Computed values

Calculations on a (110)-oriented film of ordered Mg₀.₅Zn₀.₅O (approx. thickness: 8 Å, orientation: {100} (parent cubic basis)) with PBE0@PBE yield an IP of 6.3 eV.
With DFT-PBEsol, we obtain for a (010)-oriented surface of ordered Hf₀.₅Zr₀.₅O₂ [No. 14] (slab thickness = 4.8 Å) an IP of 7.6 eV.
With DFT-r2SCAN, we obtain for the (100) surface of Sc3In2GaN6 [C2/m] (9.7 Å film) an IP of 4.3 eV.
With DFT-PBE, we obtain for a (112̄0)-oriented surface of ScH₂Cl [No. 191] (slab thickness = 7.1 Å) an IP of 5.4 eV.
Calculations on the (100) surface of ZrO2 [P42/nmc] (3.6 Å film) with PBE0@PBE yield an IP of 7.7 eV.
Calculations on a (010)-oriented surface of InAl₂PAs₂ [No. 8] (slab thickness = 4.1 Å) with PBE+D4 yield an IP of 5.5 eV.
With DFT-PBE, we obtain for a (112̄0)-oriented surface of Pb₃C₂Ge [No. 156] (slab thickness = 4.0 Å) an IP of 4.6 eV.
Calculations on a (100)-oriented surface of cassiterite (stannic oxide) (slab thickness = 11.9 Å) with PW91 yield an IP of 8.1 eV. In the lab, SnO2 (P42/mnm) shows an ionisation energy of 8.6 eV.
Calculations on a sheet of MoO3-II [P21/m] (2 layers) with rev-vdW-DF2 yield an IP of 8.7 eV. Measurements on MoO3 (Pnma) find an ionisation energy of 9.5 eV.
Calculations on a sheet of Si4H (with Br for the outermost H) with DFT-HSE06 yield an IP of 5.6 eV.
Calculations on a (001)-oriented surface of rocksalt tin monoselenide [No. 225] (slab thickness = 9.1 Å) with DFT-PBE yield an IP of 4.2 eV. Experiment gives SnSe (orthorhombic (GeS-type, Pnma)) an ionisation energy of 4.92 eV ((100) face, XPS secondary cut-off).
Calculations on a (110)-oriented surface of rutile titania [No. 136] (slab thickness = 16.2 Å) with DFT-PBEsol yield an IP of 7.3 eV. In the lab, it shows an ionisation energy of 8.2 eV ((110) face).
With DFT (LDA), we obtain for a sheet of BaSnF4 [P4/nmm] (1 layer) an IP of 5.7 eV.
Calculations on a nanosheet of ordered InSe₀.₅S₀.₅ [No. 160] (2-layer stack) with RPBE+D3 (remark: doubtful) yield an IP of 5.8 eV.
With DFT (LDA), we obtain for a nanosheet of SnSSe [No. 156] (5-layer stack) (remark: doubtful) an IP of 6.5 eV.
With DFT-HSE06, we obtain for a nanosheet of Pt₆TeSe₁₀S (remark: doubtful) an IP of 6.0 eV.
Calculations on a (112̄0)-oriented surface of ordered ZnS₀.₄Te₀.₆ [No. 160] (slab thickness = 4.1 Å) with DFT (LDA) yield an IP of 5.7 eV.
With PBE0@PBE, we obtain for a (112̄0)-oriented surface of ordered Cd₀.₅Zn₀.₅Te [No. 160] (slab thickness = 4.5 Å) an IP of 6.3 eV.
Calculations on a (11-20) film of GaAlN2 (about 8 Å thick) with DFT-PBE yield an IP of 5.7 eV.
Calculations on the (010) surface of Sc4AlInN6 [C2/m] (9.4 Å film) with DFT-PBE yield an IP of 3.5 eV.
With LAK, we obtain for a nanosheet of α-lead monoxide [No. 129] (2-layer stack) an IP of 4.4 eV.
With DFT-PBEsol, we obtain for the (010) surface of Si2N2O [Cmc21] (8.3 Å film) an IP of 6.6 eV.
Calculations on a nanosheet of gallium(II) selenide [No. 12] (3-layer stack) with r²SCAN+D3(BJ) yield an IP of 5.2 eV. Experimentally, GaSe (P-6m2) has an ionisation energy of 5.4 eV (ultraviolet photoemission in ultrahigh vacuum).
Calculations on a (110)-oriented surface of chalcopyrite zinc silicon phosphide (slab thickness = 9.6 Å) with DFT-PBE yield an IP of 5.6 eV.
With DFT-PBEsol, we obtain for a nanosheet of Sn₃Se₅S (remark: doubtful) an IP of 6.0 eV.
Calculations on a nanosheet of ordered InTe₀.₅Se₀.₂₅S₀.₂₅ [No. 6] (2-layer stack) with revPBE+D3(BJ) yield an IP of 5.2 eV.
Calculations on a (110)-oriented surface of diamond cubic silicon (13.6 Å film with H-terminated surfaces) with DFT-HSE06 yield an IP of 5.1 eV.
With DFT (LDA), we obtain for a (001)-oriented surface of karrooite (magnesium dititanate) (slab thickness = 10.1 Å) an IP of 6.4 eV.
Calculations on a (101̄0)-oriented film of magnesium telluride (~12 Å thick, outermost Te replaced by Se) with DFT-PBE yield an IP of 5.8 eV.
With DFT-HSE06, we obtain for a nanosheet of lead(II) chloride an IP of 8.1 eV.
Calculations on a (110)-oriented surface of strontium calcium osmium hydride SrCaOsH₆ [No. 216] (slab thickness = 10.4 Å) with SCAN yield an IP of 4.1 eV.
Calculations on a nanosheet of thallium indium iodide Tl₅InI₆ with DFT-HSE06 (remark: doubtful) yield an IP of 5.3 eV.